DFT results

YVO3 (Pm-3m); PBE (remark: not the ground state; without LO-TO splitting); highest zone-center phonon frequency 678 cm-1
cobalt chloride, nanosheet, both in-plane lattice constants changed by +2.4%; r2SCAN; ionization energy 7.1 eV
IrSi2Zr (Pmn21, #31); r2SCAN (remark: doubtful: it includes the strain energy of another functional's geometry); formation energy -0.8 eV/atom
GePt4Si (P-6m2, #187); RPBE; calculated band gap 0.0 eV
IrCo2Pt (C2/m); PBE; net magnetic moment 1.1 μB/atom
CGeO4 (Cc, #9); PBEsol; volume 11 Å³/atom
OSm (Fm-3m, #225); PBE; volume 16 Å³/atom; vs experiment: volume = 15.52 Å³/atom (diffraction)
AgAlCuRh (F-43m, #216); SevenNet-0 (machine-learned potential); lowest optical phonon at the zone centre (negative if imaginary) 132.5 cm⁻¹
MoNiSi (F-43m); PBE; density 6.901 g/cm³; mean distance to the nearest neighbour 2.426 Å; lattice constant a 5.603 Å; mean distance from the Mo site to its 4 nearest neighbours 2.426 Å
GaInN4Sc2 (Pmmm, #47); PET-OMat-S (machine-learned potential) (remark: without LO-TO splitting); highest zone-center phonon frequency 602 cm-1
BiPb2 (P6/mmm, #191); PET-OMAD-S (machine-learned potential); formation energy 0.1 eV/atom
Mo3N4Nb (P-6m2, #187), +1% biaxial strain parallel to (0001); PET-OMat-S (machine-learned potential); energy relative to the unstrained cell 3.692 meV/atom; mean in-plane stress, positive in tension 5.581 GPa
V2O3 (Pnma); PBE (remark: doubtful); largest spin moment on one atom 1.665 μB; vs experiment: V2O3 (C2/c): ordered moment = 1.2 μB (for V, neutron diffraction)
Bi2Te3 (R-3m), -1.6% biaxial strain in the (0001) plane; PBE+D3(BJ); volume 33 Å³/atom; vs experiment: unstrained Bi2Te3 (R-3m): volume = 33.87 Å³/atom (diffraction)
Ca2O4Ta (Cmce, #64), at the lattice parameters of Ca2RuO4; rSCAN; calculated band gap 0.0 eV
Bi4S3Te3, nanosheet, both in-plane lattice constants changed by +2.4%; MACE-MPA-0 (machine-learned potential); energy relative to the unstrained cell 7.419 meV/atom; mean in-plane stress, positive in tension 1.527 N/m